DFT results

CuS2 (space group Pnnm), +1.5% uniaxial strain along [100]; revPBE; average volume per atom 17.4 Å^3/atom; vs measured: unstrained CuS2 (P21): volume = 15.50 Å³/atom (293 K, diffraction)
pyrochlore Pb₂Nb₂O₇, -0.8% equibiaxial strain in (001); PBE; average volume per atom 14.2 Å^3/atom
strontium tungsten oxide (SrWO₄) (space group I4₁/a, No. 88), P = 6 GPa; r2SCAN; average volume per atom 13.7 Å^3/atom
HfZr₂CN₂ (space group Imm2, No. 44); SevenNet-0 (machine-learned potential); average volume per atom 12.4 Å^3/atom
NiFe₇B₄ (space group Cmm2, No. 35); PBEsol; average volume per atom 8.6 Å^3/atom
ordered Sc₀.₂₅Ga₀.₂₅Al₀.₅N (space group Cm, No. 8), +0.8% equibiaxial strain in (010); PBE; average volume per atom 12.0 Å^3/atom
Cu6GaSn (space group Pmm2), -0.8% biaxial strain in the (001) plane; PBEsol; average volume per atom 12.9 Å^3/atom
AgO (space group P42/mmc), +1.5% biaxial strain in the (001) plane; PET-OMat-S (machine-learned potential); average volume per atom 15.3 Å^3/atom; vs measured: unstrained AgO (C2/c): volume = 13.31 Å³/atom (diffraction)
Cu2NiO3 (space group P42/mmc); PET-MAD-S 1.6 (machine-learned potential); average volume per atom 10.3 Å^3/atom
InB2N2P (space group Cm); LDA; average volume per atom 13.9 Å^3/atom
ZrSi₆C₇ (space group I4̄m2, No. 119); PBE; average volume per atom 11.3 Å^3/atom
As₄O₄SeTe (space group C2/m, No. 12); PBE+D3(BJ); average volume per atom 16.4 Å^3/atom